Simulation summary

[PET-OMat-S (machine-learned potential)] NbTiV2Si4 (Pmmm), +1% biaxial strain in the (010) plane: total energy per atom referenced to zero strain = 2.595 meV/atom, direction-averaged in-plane stress σip (positive for tension) = 2.847 GPa
[revPBE] WMoN2 (P-3m1), +2% biaxial strain in the (10-10) plane: N(E) within ~0.2 eV of EF = 0.469 states/eV per atom, Fermi-surface average of vF = 7.020 10⁵ m/s
[RPBE] wurtzite aluminum nitride (P6_3mc): volume = 10.8 A^3/atom [experiment: volume 10.43 Å³/atom (diffraction)]
[LDA] La3Ti2CoO9 (P4/mmm), under an applied pressure of 16 GPa: magnetization M = 0.02 Bohr magnetons per atom